Computed values

CaAgPO₄ (No. 82) by RPA@r2SCAN -> ΔH_f -2.30 eV per atom
Sc2NbSiO7 (Cm) by PET-OMat-S (machine-learned potential) -> lowest ω_opt(Γ) (< 0 if imaginary) 88.45 1/cm
ordered Al₀.₈Ga₀.₂As (No. 44) by OFR2 -> ΔH_f -0.51 eV per atom
vacancy-ordered double perovskite rubidium hexabromotellurate (No. 225) by HSE -> a-axis lattice constant 11.00 Å, mass per unit volume 3.882 g/cm^3, mean distance to the closest neighbouring atom 2.963 Å; vs measured: a = 10.713 Å (X-ray diffraction)
cesium hexafluoroaurate (No. 166), (0001) plane strained biaxially by +1% by PET-MAD-S 1.6 (machine-learned potential) -> atomic volume 19.0 A^3/atom
LiVSe₃ (No. 8) by M11 -> theoretical band gap E_g 5.99 eV
Co₄Ni (No. 71) by vdW-DF-cx -> electronic density of states near the Fermi level (within about 0.2 eV) 1.159 states/eV per atom, DOS spin polarization near E_F -73.93 %, largest local magnetic moment (spin contribution) 1.649 μB
CdHg2Zn3S6 (Pmm2), on the lattice of CdHg2Zn3Se6 by HSE -> theoretical band gap E_g 1.44 eV
NbReSeTe₃ (No. 156) by PBEsol+SOC -> theoretical band gap E_g 0.00 eV
ordered W₀.₅Mo₀.₅Ge₀.₂₅Si₁.₇₅ (No. 99) by PET-MAD-S 1.6 (machine-learned potential) -> lowest ω_opt(Γ) (< 0 if imaginary) 85.24 1/cm
Fe₂Co₃Sn (No. 164) by HSEsol -> bulk modulus K 188 GPa
ordered K₀.₇₅Rb₀.₂₅I (No. 65) by r²SCAN (remark: without LO-TO splitting) -> highest Γ-point phonon frequency 122 1/cm
La₃YSc₄S₁₂ (No. 6) by rSCAN -> theoretical direct gap E_g,dir 2.092 eV
LaYO₂H₂ (No. 115), superlattice with 2/2 periodicity by RPA@r2SCAN -> ΔH_f -2.40 eV per atom
NiCu₂Sn (No. 38), in the unit cell of AgCu₂Sn by r²SCAN -> electronic density of states near the Fermi level (within about 0.2 eV) 0.532 states/eV per atom
BaPtZn (No. 194) by PET-OMat-S (machine-learned potential) -> Voigt–Reuss–Hill shear modulus 15.39 GPa, Hill-averaged Young's modulus 41.87 GPa, elastic stiffness c11 80.38 GPa, elastic stiffness c12 58.03 GPa, elastic stiffness c13 34.08 GPa, elastic stiffness c33 56.51 GPa
wolframite-type gallium tantalate (No. 13) by G0W0+BSE -> n_BSE(589 nm) 2.192
K₆OTe₂ (No. 225) by N12 -> atomic volume 34.1 A^3/atom
ordered Sr₂TeBr₁.₅Cl₀.₅ (No. 8) by PET-OMat-S+D3(BJ) (machine-learned potential) -> transverse elastic wave velocity in the polycrystal 1.659 km s⁻¹, Debye temperature derived from elastic moduli 170.7 K
RuLiZn2 (Fm-3m) by DFT-LDA -> electronic density of states near the Fermi level (within about 0.2 eV) 0.415 states/eV per atom
half-Heusler ScAuSn (No. 216), uniaxial ε_[001] = -3%, ε_⊥ = 0 by HSE -> theoretical direct gap E_g,dir 1.713 eV
Mo₃Ir (No. 223) by PBEsol+DMFT -> largest local d moment surviving at long times in the paramagnet 0.141 μB, instantaneous d-shell moment (maximum over sites) 1.770 μB, quasiparticle mass enhancement 1.110
Cs₂AuI (No. 63) by r²SCAN -> mass per unit volume 4.911 g/cm^3, a-axis lattice constant 5.251 Å, b 28.30 Å, ⟨d_NN⟩ (I site, 6-fold coordination) 3.800 Å
ordered Ga₀.₄Al₀.₆P₀.₄As₀.₆ (No. 160) by DFT-LDA -> harmonic average of the effective mass of holes over crystal directions 0.213 mₑ